First-principles data

We ran PBEsol on La4IrCd6Sn6 (Im-3m) and found that its density is 8.60 g/cm3, its formation energy ΔEcp relative to the most competing phases is 24 meV per atom and its density of states at the Fermi energy is 0.40 per eV per atom.
We ran r²SCAN+rVV10 on BeAlO2(OH) (R3m) and found that its calculated lowest direct bandgap is 7.30 eV.
We ran HSE06+D3 on As15Te2S16Br15 (P1) and found that its magnetic moment per atom is 0.00 Bohr magnetons per atom.
We ran r²SCAN+rVV10 on LiGdHg16Be2Se20 (P1) and found that its average volume per atom is 27.4 Å³/atom.
We ran r2SCAN on the (0001) surface of CoGa5O9 (P-3) and found that its energy change upon NH3 adsorption on a metal or metalloid ion is -1.39 eV.
When a Ca3Hf5Zr2N10(100) slab (C2/m) is calculated with r2SCAN, the work function φ is 1.36 eV.
We ran r2SCAN on Pd3PtSb4 (P2/m) and found that its density is 10.04 g/cm3, its atomization energy per atom is 3.95 eV/atom and its density of states at the Fermi energy is 0.41 per eV per atom.
When ReOs3Ir3H6 (P63/m) is calculated with r2SCAN, the magnetic moment per atom is 0.00 Bohr magnetons per atom.
In experiments on AgGaTe2 (I-42d), the band gap is 1.32 eV. We ran r2SCAN on AgGaTe2 (silver gallium telluride) (P-4m2) (remark: without spin-orbit coupling) and found that its calculated band-gap energy is 0.07 eV.
When SrTa2O6 (strontium metatantalate) (Pbcn) is calculated with HSE06, of the electrons alone, at long wavelengths, the optical anisotropy Δn is 0.067 and the refr. index is 1.932.
When the (104) surface of Ge2Si5H2 (Aem2) is calculated with r²SCAN+D4 (remark: may be polar), the surface energy is 1.13 J/m2.
We ran r2SCAN on Ba4GeSe2 (I-42d) and found that its formation energy from the elements is -1.59 eV/atom.
We ran r2SCAN on TlSrHfSbO6 (F-43m) and found that its compression modulus is 177 GPa.
We ran r2SCAN on Chevrel-phase ThMo6S8 and found that its formation energy from the elements is -1.10 eV/atom.
We ran HSE06 on Na2ZnSnO4 (Pc) and found that its calculated lowest direct bandgap is 3.47 eV and its calculated Eg (with SOC) is 3.47 eV.
When V5Ni2Ru (P-4m2) is calculated with r2SCAN, the formation energy from the elements is -0.23 eV/atom.
When a Mn2Cr5SbO12(10-10) slab (P-3m1) is calculated with r2SCAN, the ΔE_ads of undissociated H2 at the r²SCAN level is -0.32 eV.
We ran LDA on MoTe (P63/m) and found that its magnetic moment per atom is 0.00 Bohr magnetons per atom.
When the (02-21) surface of Al2SiSe (R32) is calculated with r2SCAN, the surface energy is 0.43 J/m2.
We ran r2SCAN on LiCaAlN2 (Pmc21) and found that its magnetic moment per atom is 0.00 Bohr magnetons per atom.
We ran r²SCAN+rVV10 on CO2 (carbon dioxide) (Cmce) and found that its self-trapping energy EST of a hole is 0.02 eV and its position of the hole polaron level relative to the valence band edge is 0.72 eV.
When ordered CaGa1.75Al0.25O4 (Pmn21) is calculated with r2SCAN, the density is 5.44 g/cm3, the formation energy ΔEcp relative to the most competing phases is 12 meV per atom and the atomization energy per atom is 5.31 eV/atom.
We ran r2SCAN on ZrSi2O6 (P-31m) and found that its formation energy from the elements is -3.16 eV/atom.
When TmLu3Al8 (R3m) is calculated with r2SCAN, the r2SCAN electron-phonon resistivity at room temperature in the lowest-resistivity direction is 22.60 μΩ-cm, the resistivity ratio of the least conductive to the most conductive direction at the r2SCAN level is 1.04, the phonon-limited resistivity at 77 K from the Ziman formula (r2SCAN) is 3.00 μΩ-cm, the r2SCAN phonon-limited TCR at room temperature is 0.380 % per K, the τ_Drude (300 K, r2SCAN) is 12.2 fs and the plasma energy ħω_p (r2SCAN) is 4.19 eV.
When a CaTa2N2(01-15) slab (R-3m) is calculated with r2SCAN, the surface energy is 1.47 J/m2.
We ran r²SCAN+rVV10 on Al5As3Se3 (Pmc21) and found that its calculated band-gap energy is 2.45 eV.
We ran r²SCAN+rVV10 on AcCuAs2 (P21/m) and found that its average volume per atom is 22.4 Å³/atom.
When Be7C2N2 (Pmma) is calculated with r2SCAN, the formation energy from the elements is -0.65 eV/atom.
When a VMn8Si2B9(010) slab (Cmcm) is calculated with r2SCAN, the work function φ is 4.21 eV.
We ran r2SCAN on BaTaO3 (P63/mmc) and found that its density is 8.61 g/cm3, its formation energy ΔEcp relative to the most competing phases is 81 meV per atom, its atomization energy per atom is 6.81 eV/atom and its density of states at the Fermi energy is 0.20 per eV per atom.
When AlPaCl8 (I-4) is calculated with r2SCAN, the calculated band-gap energy is 2.79 eV.
When Ca7Bi2SiO6 (Ccce) is calculated with HSE06, the calculated band-gap energy is 1.85 eV.